First-principles data

## In [R-3m], (10-11) surface, 11.5 Å film
r2SCAN+D3(BJ) results
remark: doubtful: it includes the strain energy of another functional's geometry
surface energy per unit area: 0.49 J m-2
experiment: In (phase not stated): mean surface energy 0.674 J/m² (high temperature, printed temperature unit doubtful)

## CaPd2Ge2 [I4/mmm, tetragonal], Pb replacing Ge, site fraction 1/10
optB88-vdW results
remark: doubtful: it includes the strain energy of another functional's geometry
energy of substitution: 0.78 eV

## In4SnGeSi2O14 [Cm, monoclinic]
GGA-PBE results
remark: doubtful: it includes the strain energy of another functional's geometry
E_mix (ref. In2GeSiO7 and In2SnSiO7, both Cm): 8.760 meV atom⁻¹

## CdGeN2 [R3m, rhombohedral], (11-20) facet, 5.0 Å thick layer
SevenNet-l3i5 (machine-learned potential) results
surface energy per unit area: 0.74 J m-2

## YB2 [Cmmm, orthorhombic]
GGA-PBEsol results
V/N: 11.8 A^3/atom
experiment: YB2 (P6/mmm): volume 11.98 Å³/atom (diffraction)

## NaAg2Al3O6 [C2/m, monoclinic]
GGA-PBEsol results
CBM effective mass: 0.33 mₑ

## γ-Ni
rev-vdW-DF2 results
DOS near E_F (about ±0.4 eV): 1.552 states/eV per atom
DOS spin polarization near E_F: -61.59 %
largest on-site spin moment: 0.598 μ_B
experiment: ordered moment 0.6 μB (fcc, for Ni, 0 K, neutron diffraction)

## C, substitutional B atom in a sheet, site fraction 1/32
RPBE results
E_vac − E_F: 4.94 eV